Simulation summary

## Sc-Pt-Rh-In compound Sc2PtRh7In6 [Pm, no. 6]
DFT (PBEsol) results
E_form: -0.64 eV/atom

## V-Pd-Cu compound VPd3Cu2 [P4/mmm, no. 123], (110)-oriented surface, 11.6 Å slab
DFT-LDA results
vacuum work function: 4.94 eV

## Hf-Ni-Cu-Ga compound Hf2NiCu3Ga2 [P3m1, no. 156], (11-20)-oriented surface, 10.3 Å slab
HSEsol results
vacuum work function: 4.68 eV

## barium niobium oxide BaNb2O6 [C2/m, no. 12], (010)-oriented surface, 7.8 Å slab
HISS results
calculated lowest direct bandgap: 5.979 eV
expt.: bulk BaNb2O6 (C2221): band gap = 3.84 eV (powder, diffuse reflectance)

## Ru-Pt-Ni-Al compound Ru2PtNiAl4 [P4mm, no. 99]
MACE-MPA-0 (machine-learned potential) results
modulus of rigidity (Hill average): 89.52 GPa
Young's modulus E in the Hill approximation: 232.1 GPa
C11: 283.6 GPa
C12: 139.4 GPa
C13: 140.0 GPa
C33: 300.8 GPa

## Sr-La-Pd compound Sr3LaPd4 [P4/mmm, no. 123], neutral lanthanum vacancy, cell size N_atoms = 32
DFT (PBEsol) results
DOS within ~0.4 eV of E_F: 0.371 states/eV per atom

## 3R-CuGaO2, ruthenium substituting for gallium, doped with 14.3% ruthenium
r2SCAN meta-GGA results
net magnetic moment of the simulation cell (spin only): 1 μB
maximum spin magnetic moment on a single atom: 0.836 μB

## In-Al compound In2Al [C2/c, no. 15], (001)-oriented surface, 8.9 Å slab
HISS results
calculated electronic band gap: 0.00 eV

## Ba-Ag-Zn-Al compound Ba2AgZn4Al3 [P-4m2, no. 115]
SOGGA11 results
DOS within ~0.4 eV of E_F: 0.529 states/eV per atom

## cesium lithium thorium selenide Cs2Li2ThSe4 [C2/m, no. 12], neutral selenium vacancy (4-fold site), pure-element reservoirs, 27-atom supercell
HSE06 hybrid DFT results
remark: doubtful: it includes the strain energy of another functional's geometry
formation enthalpy: 4.88 eV

## Mo2SSe2Te [Cm, no. 8], 2D slab, 1 monolayer
r2SCAN+D3(BJ) results
remark: doubtful
electron affinity (EA): 4.12 eV

## Y-Sn compound Y5Sn3 [I4/mcm, no. 140], (101)-oriented surface, 10.8 Å slab
HSE06 hybrid DFT results
remark: doubtful: it includes the strain energy of another functional's geometry
surface energy γ: 0.97 J/m²

## LaIrRhAs2 [Cmme], Si substituting for As (4-fold site), 1 in 12
rev-vdW-DF2 results
remark: doubtful: it includes the strain energy of another functional's geometry
ΔE_sub: -0.59 eV

## Mg-Ag-Al compound Mg3Ag12Al [P4/mmm, no. 123]
r2SCAN meta-GGA results
cell length a: 4.140 angstrom
unit-cell edge length c: 16.13 angstrom

## Ru-Rh-Co compound RuRh2Co2 [P3m1, no. 156]
AM05 results
DOS within ~0.4 eV of E_F: 1.257 states/eV per atom
spin polarisation in the vicinity of the Fermi level: -7.24 %
maximum spin magnetic moment on a single atom: 1.689 μB

## NaSr3Be3B3O9F4 [R3m, no. 160], neutral boron vacancy, cell size N_atoms = 46
DFT (PBEsol) results
remark: doubtful: the run may have ended in a false, metastable or unconverged electronic or spin state
net magnetic moment of the simulation cell (spin only): 3 μB

## Ti-V-Mo compound TiVMo6 [P4/mmm, no. 123]
HSE06 hybrid DFT results
DOS within ~0.4 eV of E_F: 0.511 states/eV per atom

## Y-Co-Ga compound Y4Co3Ga [Pmm2, no. 25]
HSEsol results
calculated electronic band gap: 0.00 eV

## Al6P3As2Sb [Cm, no. 8], neutral arsenic vacancy (site 1 of 2), cell size N_atoms = 36
HSE06 hybrid DFT results
calculated maximum gap around the Fermi energy: 0.506 eV
calculated gap between the highest occupied and lowest unoccupied levels: 0.000 eV

## AlAsSiS [P3m1, no. 156], 2D slab, 1 monolayer
GW (G0W0 from HSE06) results
calculated electronic band gap: 3.25 eV

## SrAuSbSe3 [P2_1/m, no. 11], neutral antimony vacancy, pure-element reservoirs, 24-atom supercell
MACE-MPA-0 (machine-learned potential) results
formation enthalpy: 1.52 eV

## Ir-Fe-Ru compound IrFe6Ru2 [Immm, no. 71]
DFT (PBEsol) results
remark: doubtful
mean Fe–neighbor distance (12 nearest neighbors): 2.537 angstrom

## tantalum tungsten molybdenum nitride TaWMo2N4 [C2, no. 5]
rev-vdW-DF2 results
DOS within ~0.4 eV of E_F: 0.521 states/eV per atom

## Ni-Au-Ag-In compound NiAuAgIn2 [P3m1, no. 156]
DFT-LDA results
DOS within ~0.4 eV of E_F: 0.508 states/eV per atom

## calcium titanium nickel arsenide Ca2TiNi3As4 [C222, no. 21], silicon substituting for arsenic (site 3 of 3), 1 in every 12 substituted
HSEsol results
remark: doubtful: the average over energy may be far from the value at the Fermi level itself, and can even change the other way
DOS within ~0.4 eV of E_F: 0.289 states/eV per atom

## sodium titanium oxide Na4TiO4 [P-1, no. 2]
HISS results
calculated maximum gap around the Fermi energy: 5.799 eV
calculated gap between the highest occupied and lowest unoccupied levels: 5.799 eV

## Ba2MgAsSb [Cmc2_1, no. 36], (100)-oriented surface, 4.7 Å slab
r2SCAN meta-GGA results
calculated lowest direct bandgap: 1.323 eV

## zinc gallium aluminum nitride Zn3GaAlN4 [Cc, no. 9], germanium substituting for aluminum, doped with 25% germanium
DFT-LDA results
calculated maximum gap around the Fermi energy: 0.812 eV
calculated gap between the highest occupied and lowest unoccupied levels: 0.000 eV

## Sc2Ge3S3Te3 [R3m], Pb substituting for Sc (3-fold site), 1 in 6
r2SCAN+rVV10 results
ΔE_sub: 2.78 eV

## strontium platinum tungsten oxide SrPtWO6 [P312, no. 149], (11-20)-oriented surface, 10.5 Å slab
DFT (PBEsol) results
remark: doubtful: a missing or small moment may come from starting with too little spin, or none
calculated electronic band gap: 0.00 eV

## Y-Au-Zn compound Y2AuZn [Fm-3m, no. 225], (110)-oriented surface, 5.0 Å slab
r2SCAN meta-GGA results
average nearest-neighbour interatomic distance: 2.894 angstrom
vertical distance between the film's topmost and bottommost nuclei: 2.580 angstrom
smallest interatomic separation: 2.852 angstrom

## Sr-Ag-Bi compound SrAgBi [F-43m, no. 216]
DFT (PBEsol) results
E_form: -0.57 eV/atom